| Crystal | Space group | Case | Theory | Remark | Result | measured |
|---|---|---|---|---|---|---|
| Ca2 I1 P1 | R-3m | under 2 GPa | PBEsol | - | a-axis lattice constant 4.184 Å; c lattice constant 21.50 Å; crystal density 3.638 g/cm^3; mean NN distance 2.906 Å; minimum distance from I to its nearest neighbors 3.261 Å; longest I–neighbour distance in the first coordination sphere 3.261 Å | Ca2 I1 P1 (R-3m) at ambient pressure: a = 4.31, c = 22.19 Å (diffraction) |
| B1 Ga1 P3 Sb1 | P3m1 | - | PBE | doubtful: it includes the strain energy of another functional's geometry | formation energy 0.11 eV per atom | - |